We ran HSE06 on trigonal Fe3Mn2Zn4 (space group P-3m1) (P = 12 GPa) and found that its mean atomic volume is 12.7 Å^3/atom.
We ran TPSS on tetragonal AlB4N5 (space group I-4) (under uniaxial strain of +1.5% in the [001] direction) and found that its mean atomic volume is 6.8 Å^3/atom.
We ran BEEF-vdW on cubic MnO6ReSr2 (space group Fm-3m) (P = 16 GPa) (remark: doubtful) and found that its mean atomic volume is 11.4 Å^3/atom.
When hexagonal AsTiV (space group P-62m) is calculated with PBEsol, the mean atomic volume is 14.5 Å^3/atom.
We ran PBEsol on rhombohedral CoIr2Zr4 (space group R-3m) and found that its mean atomic volume is 18.7 Å^3/atom.
We ran EAM (force field) on Au7Ni2 (space group P-31m) (-0.5% uniaxial strain along [1-100]) and found that its mean atomic volume is 15.8 Å^3/atom.
We ran r2SCAN on monoclinic Ba2InTe4 (space group P2_1/m) (biaxial ε_∥ = +1%, (001) plane) and found that its mean atomic volume is 39.3 Å^3/atom.
When SeO2 (space group P212121) is calculated with HSE06+D3, the mean atomic volume is 15.1 Å^3/atom. In experiments on SeO2 (P42/mbc), the volume is 14.65 Å³/atom (173 K, diffraction).